formula & space group & theory & calculated band gap [eV] & experiment \\
\hline
RbTl3Cr2O8 & P21/m & HSE & 3.22 & - \\
BaCu$_{2}$O$_{2}$ & Fmmm & r²SCAN & 0.89 & - \\
ordered Mg$_{0.5}$Cd$_{0.5}$Pd & Fm$\bar{3}$m & r²SCAN & 0.00 & - \\
CaZn$_{4}$O$_{5}$ & I$\bar{4}$ & r²SCAN & 1.83 & - \\
Na$_{3}$Li$_{4}$Cu$_{18}$ & P4/mmm & r²SCAN & 0.00 & - \\
tetragonal LaOCl & P4/nmm & r²SCAN & 4.56 & - \\
Zn$_{2}$Al$_{3}$Sb$_{3}$Se$_{2}$ & Imm2 & HSE & 1.57 & - \\
WOSCl & C2 & HSE & 1.62 & - \\
CuAuH$_{2}$S$_{2}$ & P2/c & DD-r2SCANH with spin-orbit coupling & 2.66 & - \\
skutterudite CoP$_{3}$ & - & HSE & 0.19 & optical gap = 0.45 eV (at an unstated temperature) \\
Sn$_{3}$P$_{4}$O$_{12}$F$_{6}$ & P$\bar{1}$ & HSE & 3.31 & - \\
ordered K$_{0.75}$Na$_{0.25}$H & Pm$\bar{3}$m & HSE06+D3 & 3.18 & - \\
BaHfN$_{2}$ & P4/nmm & r²SCAN & 1.67 & band gap = 2.17 eV (polycrystal, optical absorption edge) \\
Zn3ScGaO6 & R3m & GW (G0W0 from r2SCAN) & 3.89 & - \\
BaSb$_{2}$S$_{4}$ & Imm2 & r2SCAN+rVV10 & 0.37 & - \\
RbCaSb & P4/nmm & r²SCAN & 2.06 & - \\
RbCa$_{2}$InCl$_{6}$ & P2$_{1}$/m & HSE06+D3 & 4.78 & - \\
Li$_{2}$Ca$_{3}$Hf$_{8}$N$_{12}$ & R$\bar{3}$m & r2SCAN+rVV10 & 0.00 & - \\
Y2ZnN2S & R-3m & GW (G0W0 from r2SCAN) & 3.41 & - \\
BiAlBr6 & R3 & HSE & 3.95 & - \\
ordered K$_{0.5}$Na$_{0.5}$BO$_{2}$ & R$\bar{3}$ & HSE & 5.92 & - \\
CsNbMoO$_{6}$ & Ima2 & DD-r2SCANH with spin-orbit coupling & 4.09 & - \\
LiInSe$_{2}$ & R$\bar{3}$m & r²SCAN & 1.28 & LiInSe2 (Pna21): band gap = 2.85 eV \\
Cs$_{2}$SrBeI$_{6}$ & Cmc2$_{1}$ & r²SCAN & 4.44 & - \\
Cs4GeBr3Cl3 & R3c & r2SCAN+rVV10 & 4.26 & - \\
NaAgO & I4/mmm & r²SCAN & 1.58 & - \\
Ruddlesden-Popper Cs$_{2}$CdCl$_{4}$ & - & HSE & 4.55 & Cs2CdCl4 (Ruddlesden-Popper n=1, I4/mmm): optical gap = 4.91 eV (nanostructure, 11 nm, diffuse reflectance UV-vis) \\
LiGeS & R-3m & HSE & 0.61 & - \\
LaZnSbO & P4/nmm & GW (G0W0 from r2SCAN) & 0.79 & - \\
Cs2NaRhF6 (cesium sodium rhodium fluoride) & No. 166 & r2SCAN+rVV10 & 2.79 & - \\
KAlTiO4 & P63 & r²SCAN & 5.18 & - \\
LiAgGe2Cl6 & R3 & HSE & 4.72 & - \\